Calculated properties

Crystal	Symmetry	Case	Functional	Remark	Result	measured
In<sub>4</sub>NAs<sub>2</sub>Sb	No. 25	-	r²SCAN	-	near-Fermi-level density of states (DOS, window half-width ≈ 0.2 eV) 0.097 states/eV per atom	-
SnS	Imm2	+1.2% biaxial strain in the (010) plane	optB88-vdW	doubtful	maximum zone-centre vibrational frequency of the computational cell 104.6 cm⁻¹; strain energy 2.797 meV per atom; mean in-plane stress σ<sub>∥</sub> (positive = tensile) 1.237 GPa	-
Sn4SeSTe2	P4/mmm, tetragonal	-	PET-OMat-S (machine-learned potential)	-	Voigt–Reuss–Hill shear modulus 21.47 GPa; E<sub>Hill</sub> 56.36 GPa; C<sub>11</sub> 120.5 GPa; C<sub>12</sub> 14.65 GPa; C<sub>13</sub> 15.89 GPa; C<sub>33</sub> 117.8 GPa	-
Sn2Ge3SiN8	Cm	-1.2% uniaxial strain along [001]	HSE06@PBE	-	theoretical lowest direct band-gap energy E<sub>dir</sub> 2.419 eV	-
Cu<sub>2</sub>SnBi	No. 187	-	GGA-PBE	without LO-TO splitting	highest-frequency Γ mode without LO–TO splitting 196 cm⁻¹	-
Zn2SSe	P3m1	+1.6% biaxial strain in the (0001) plane	r²SCAN	-	lattice constant a 3.964 Å; lattice parameter c 12.70 Å; crystallographic density D<sub>x</sub> 4.645 g/cc; average nearest-neighbor distance 2.386 Å; shortest center-to-vertex distance in the Se coordination polyhedron 2.439 Å; longest Se–X distance (X = first-shell neighbor) 2.463 Å	-
BaFe2Si2O8	P-3c1	-	PBE+U	-	net magnetic moment μ 0.00 μB/atom	-
Mo2S3Te	P3m1	P3m1 order with 14% unlike pairs	LDA	-	volume per atom 18.6 Å^3/atom	-
SnSi<sub>5</sub>	No. 119	-	GGA-PBEsol	-	lattice constant a 3.964 Å; lattice parameter c 16.91 Å; crystallographic density D<sub>x</sub> 3.239 g/cc; average nearest-neighbor distance 2.404 Å; shortest center-to-vertex distance in the Sn coordination polyhedron 2.545 Å; longest Sn–X distance (X = first-shell neighbor) 2.545 Å	-
Pb<sub>2</sub>SnTiO<sub>6</sub>	No. 99	-	GGA-PBE	-	conduction-band effective mass 0.49 m₀	-
hcp Ni	No. 194	+3% isotropic strain within the (0001) plane	rSCAN	-	near-Fermi-level density of states (DOS, window half-width ≈ 0.2 eV) 1.972 states/eV per atom; spin polarization near the Fermi level -85.90 %; largest single-site spin moment (m<sub>max</sub>) 0.735 μB	unstrained Ni (Fm-3m): ordered moment = 0.6 μB (for Ni, reduced to saturation at 0 K)
cubic BaHfS<sub>3</sub>	-	-	optB88-vdW	doubtful: it includes the strain energy of another functional's geometry	enthalpy of formation -2.11 eV/atom	-
Mo<sub>4</sub>GaTe<sub>8</sub>	No. 216	+1% isotropic strain within the (001) plane	GGA-PBE	-	net magnetic moment μ 0.07 μB/atom	-
Si<sub>4</sub>Ge<sub>2</sub>CSn	No. 156	P3m1 ordered phase, 23% dissimilar pairs	GFN1-xTB (tight binding)	-	ΔE relative to the P3m1 ordered structure (31% unlike pairs) -86.05 meV per atom	-
Ru<sub>9</sub>Rh	No. 187	+2.4% isotropic strain within the (0001) plane	GGA-PBEsol	-	volume per atom 13.8 Å^3/atom	-
Ni<sub>5</sub>Zn<sub>2</sub>Al<sub>3</sub>	No. 123	+1% isotropic strain within the (100) plane	LDA	-	volume per atom 11.3 Å^3/atom	-